HSE06 hybrid DFT predicts that Ga_Ti in Ba3HfTi2O9 (space group P-3m1, no. 164) (sublattice concentration 1/6) has a calculated largest E_g near the Fermi energy of 3.765 eV, a calculated electronic gap between occupied and empty levels of 0.000 eV and a maximum spin magnetic moment on a single atom of 0.065 μ_B.
HSE06 hybrid DFT gives S_Br in BaH2O7Br2 (space group C2/c, no. 15) (sublattice concentration 1/4) a calculated largest E_g near the Fermi energy of 2.969 eV, a calculated electronic gap between occupied and empty levels of 2.969 eV, a net spin magnetisation per cell of 1 μ_B and a maximum spin magnetic moment on a single atom of 0.147 μ_B.
PBE0+SOC gives As_Bi in tristrontium dibismuthide (space group R-3, no. 148) (sublattice concentration 1/12) (remark: doubtful: the k-mesh, or the interpolation on it, may be too coarse) a calculated largest E_g near the Fermi energy of 0.532 eV and a calculated electronic gap between occupied and empty levels of 0.532 eV.
r2SCAN meta-GGA gives wolframite-type scandium niobate a calculated largest E_g near the Fermi energy of 3.995 eV and a calculated electronic gap between occupied and empty levels of 3.995 eV. Experiment gives it an optical gap of 4.8 eV (from a fit with excitons, not a Tauc plot, at room temperature, by diffuse reflectance, on a powder).
HSE06 hybrid DFT gives Cd substituting for Si in C40 CrSi2 (space group P6222) (4.17% Cd) a calculated largest E_g near the Fermi energy of 0.293 eV, a calculated electronic gap between occupied and empty levels of 0.293 eV, a net spin magnetisation per cell of 2 μ_B and a maximum spin magnetic moment on a single atom of 1.584 μ_B. Experiment gives undoped CrSi2 (P6222) a band gap of 0.35 eV.
HSE06 hybrid DFT predicts that Zn_Al (site 1 of 3) in ordered Ga0.4Al0.6N (space group R3m, no. 160) (sublattice concentration 1/21) has a calculated largest E_g near the Fermi energy of 3.985 eV and a calculated electronic gap between occupied and empty levels of 0.000 eV. Measurements on Ga0.4Al0.6N (alloy, P63mc) find a band gap of 5.0 eV (film, 10 K, band-edge photoluminescence peak).
PBEsol+D3(BJ) gives gallium phosphide a calculated largest E_g near the Fermi energy of 1.486 eV and a calculated electronic gap between occupied and empty levels of 1.486 eV. When it is measured, the band gap is 2.26 eV (300 K).
GGA-PBEsol predicts that Br substituting for Te (next to 4 Cd) in MgCd5S4Te2 (space group P3m1) (1 in 8) has a calculated largest E_g near the Fermi energy of 0.444 eV and a calculated electronic gap between occupied and empty levels of 0.000 eV.